- In₂GeSiO₇ in No. 8, +0.8% biaxial strain in the (001) plane: HSE06@PBE theoretical direct band gap 4.190 eV
- Au₂GaAl₃ in No. 47, at 6 GPa: DFT-PBEsol (remark: doubtful: it relaxed to a cell whose proportions differ from the given one's by over 8%) DOS near EF (about ±0.2 eV) 0.323 states/eV per atom
- ZnNi2O4 in Fd-3m, +3.6% biaxial strain in the (111) plane: DFT-PBE DOS near EF (about ±0.4 eV) 0.515 states/eV per atom, largest local spin magnetic moment μ_spin 0.959 Bohr magnetons, ⟨σ∥⟩ (tension positive) 9.719 GPa
- Pb₄S₃Se in No. 47, -2.4% biaxial strain in the (001) plane: revTPSS (remark: doubtful: the gap is so narrow that the bands may be crossed or inverted) theoretical direct band gap 0.148 eV
- KYAg₁₀ in No. 191: DFT-PBEsol formation energy -0.02 eV per atom
- NbTiV₂Si₄ in No. 47, -1% biaxial strain in the (010) plane: DFT-PBEsol maximum first-shell bond length around niobium 2.904 Å, strain perpendicular to the (010) plane 1.216 %
- TaW₃Se₅Te₃ in No. 6, +1.5% uniaxial strain along [100]: DFT (LDA) (remark: doubtful: the cell may not be fully relaxed) DOS near EF (about ±0.4 eV) 0.296 states/eV per atom
- Tl₈SeS₄Te₃ in No. 35: DFT-PBEsol ρ 8.226 g/cm³, average nearest-neighbor distance ⟨dNN⟩ 2.823 Å, lattice parameter along the a axis 6.970 Å, cell length b 11.45 Å, c 11.26 Å, Tl-site bond distance averaged over the first neighbor shell 3.403 Å
- Nb₃ReS₄Se₄ in No. 156, at 4 GPa: optB88-vdW DOS near EF (about ±0.4 eV) 0.691 states/eV per atom, spin polarization around the Fermi energy 2.90 %, largest local spin magnetic moment μ_spin 0.317 Bohr magnetons
- PtNiGeSi in No. 31, +0.75% shear strain between [100] and [010]: DFT-PBEsol DOS(EF) 0.311 states/eV per atom, E(ε) − E(0) 0.212 meV/atom, tangential stress 0.642 GPa
- Bi3Sb2Te5 in R-3m, at 1.5 GPa: DFT-PBE theoretical band gap Eg 0.00 eV
- HfTiN₂ in No. 123: DFT-PBE softest optical mode frequency at q = 0 (negative if unstable) 203.4 cm^-1
- Ge2C in Imma: DFT-PBEsol lattice parameter along the a axis 2.593 Å, cell length b 12.38 Å, c 5.606 Å, ρ 5.804 g/cm³, average nearest-neighbor distance ⟨dNN⟩ 1.903 Å
- HfNbSiGeO8 in I-4m2: MACE-MPA-0 (machine-learned potential) atomic volume 11.3 A^3/atom
- fresnoite (Ba₂TiSi₂O₈), +1.5% biaxial strain in the (001) plane: DFT (r2SCAN) atomic volume 14.9 A^3/atom; vs observed: unstrained Ba2TiSi2O8 (P4bm): volume = 14.57 Å³/atom (diffraction)
- TiV3O6 in R3, +0.5% biaxial strain in the (0001) plane: DFT (r2SCAN) DOS(EF) 0.658 states/eV per atom, spin polarization around the Fermi energy 0.43 %, largest local spin magnetic moment μ_spin 1.555 Bohr magnetons
- AlBAsSb in No. 160: PBE+D3(BJ) C13 32.59 GPa, C33 190.9 GPa, C44 45.69 GPa, VRH Poisson's ratio 0.216, empirical-model Hv 8.427 GPa, vL (polycrystal) 5.718 km/s
- CdCo₂O₃ in No. 12, +1% biaxial strain in the (001) plane: DFT-PBE maximum first-shell bond length around cadmium 2.385 Å, strain perpendicular to the (001) plane -1.161 %
- Ga₅AlN₆ in No. 8: PET-MAD-S 1.6 (machine-learned potential) atomic volume 11.2 A^3/atom
- Nb₃VO₈ in No. 65: SevenNet-0 (machine-learned potential) (remark: not the ground state) isotropic shear modulus μ (Hill approximation) 56.42 GPa, Young's modulus (Voigt–Reuss–Hill average) 153.7 GPa, VRH Poisson's ratio 0.362, vL (polycrystal) 7.068 km/s, transverse acoustic velocity vT in polycrystalline form 3.290 km/s, Debye temperature derived from elastic moduli 479.8 K
- In₃GaAs₂Sb₂ in No. 115, +1.5% biaxial strain in the (001) plane: PET-OMAD-S (machine-learned potential) E(ε) − E(0) 2.662 meV/atom, ⟨σ∥⟩ (tension positive) 0.935 GPa
- rubidium hexafluorophosphate in No. 148: DFT-PBEsol conduction-band effective mass 0.58 m_e
- V₂SSe₃ in No. 156: PBE+D3(BJ) DOS near EF (about ±0.2 eV) 0.401 states/eV per atom, spin polarization around the Fermi energy -27.81 %, largest local spin magnetic moment μ_spin 0.812 Bohr magnetons
- In₂Ga₂SSe₃ in No. 156: r2SCAN+D3(BJ) theoretical band gap Eg 1.07 eV
- L12 Ni₃Pt in No. 221: DFT-PBEsol DOS near EF (about ±0.2 eV) 1.600 states/eV per atom, ⟨vF⟩ 2.592 10⁵ m/s, spin polarization around the Fermi energy -63.13 %, largest local spin magnetic moment μ_spin 0.735 Bohr magnetons
- SnGeSi₂O₈ in No. 143, at 4 GPa: optB88-vdW theoretical direct band gap 3.224 eV
- TiPtSi₂ in No. 31, +3% biaxial strain in the (001) plane: DFT-PBE lattice parameter along the a axis 3.675 Å, cell length b 5.684 Å, c 6.152 Å, ρ 7.731 g/cm³, average nearest-neighbor distance ⟨dNN⟩ 2.529 Å, distance from silicon to the closest atom in its first coordination shell 2.507 Å
- delta-titanium hydride in No. 225, +1.2% uniaxial strain along [111]: DFT-PBEsol DOS near EF (about ±0.2 eV) 0.544 states/eV per atom, ⟨vF⟩ 1.893 10⁵ m/s, E(ε) − E(0) -0.268 meV/atom, uniaxial stress (tension positive) -0.433 GPa
- Pb₃ZrTi₂O₉ in No. 99, +1% uniaxial strain along [001]: PW91 theoretical direct band gap 1.973 eV
- HfWO₅ in No. 31: WC theoretical direct band gap 0.777 eV
- NaSn3 in Pm-3m: PET-MAD-S 1.6 (machine-learned potential) vL (polycrystal) 3.206 km/s, transverse acoustic velocity vT in polycrystalline form 1.651 km/s, Debye temperature derived from elastic moduli 185.6 K
- SrCaAl₂O₆ in No. 123, at 9 GPa: PET-OMat-S (machine-learned potential) atomic volume 10.4 A^3/atom